First-principles data

A (10-2) slab of Zr4Na3Se7 (C2/m) was studied in DFT-r2SCAN, where its specific surface energy equals 0.45 J m-2.
Within DFT-r2SCAN, Co2Cr3SiN (Fd-3m) (remark: the magnetic order is undecided) is found to have a maximum local moment m_max of 1.94 μ_B, a magnetisation μ0M of 0.00 T, a Fermi-level spin polarization magnitude of 0.00 % and an energetic preference for ferromagnetism over the lowest-lying alternative ordering of -56 meV per magnetic atom.
CsIn2SbAs (Pmmn) was studied in DFT-PBEsol, where its electrical resistivity at 300 K equals 36.6 μΩ·cm.
A (101) slab of PtCa3P2 (Pnma) was studied in DFT-r2SCAN, where its WF equals 2.61 eV.
Within DFT-r2SCAN, AlCuGeSe4 (I-4) is found to have a cell volume per atom of 23.4 A^3/atom.
Within DFT-r2SCAN, Ti2CaO4 (Cmcm) (spin-orbit: if heavy) is found to have a minimum over directions of the phonon-limited resistivity ρ at 300 K (r2SCAN, with SOC correction if any) of 93.75 μΩ·cm, a resistivity anisotropy ρ_max/ρ_min (r2SCAN, with any spin-orbit correction) of 6.23, a phonon-limited resistivity at 77 K from the Ziman formula (r2SCAN, including any spin-orbit correction) of 15.02 μΩ·cm, a temperature coefficient of the phonon-limited resistivity at 300 K (r2SCAN, with any spin-orbit correction) of 0.416 % per K, an electron Drude lifetime τD at T = 300 K from r2SCAN, with spin–orbit correction if any of 8.3 fs and a plasma energy ħω_p calculated with r2SCAN, including any SOC shift of 2.00 eV.
ceria (CeO2) (Fm-3m) was studied in DFT-r2SCAN, where its theoretical Eg equals 2.20 eV. As measured, CeO2 (Fm-3m) has a band gap of 3.23 eV (fluorite, diffuse reflectance).
Within DFT-r2SCAN, PbHfSiO5 (P-1) is found to have a bulk elastic modulus of 91 GPa.
Within r²SCAN+U, the (310) surface of BaMnAlF7 (C2/c) is found to have a specific surface energy of 0.45 J m-2.
ordered ZnSe0.5S0.5 (P-4m2) was studied in DD-r²SCANH with spin-orbit coupling, where its theoretical Eg equals 3.13 eV.
Mg2Bi4NaO4F9 (Cmc21) was studied in DFT-HSE06, where its ΔEf equals -2.46 eV/atom.
Within Eliashberg theory (on r²SCAN's linear response, with PBEsol's spin-orbit correction), PaGe (Fm-3m) (spin-orbit: if heavy) is found to have a Tc (iso. Eliashberg, r2SCAN, incl. any SOC correction) of 0.0 K, a superconducting transition temperature from anisotropic Eliashberg theory in r2SCAN, including any correction for spin-orbit coupling of 0.0 K, an electron-phonon mass enhancement parameter λ at the r2SCAN level, after any spin-orbit coupling correction of 0.17, a logarithmic average phonon frequency ω_log in r2SCAN, including any spin-orbit correction of 13.5 meV, an electronic heat capacity coefficient calculated with r2SCAN, after any correction for spin-orbit interaction of 8.39 mJ/(mol K²) and a λep⟨(ħω)²⟩ in r²SCAN, including any correction for spin–orbit coupling of 41 meV².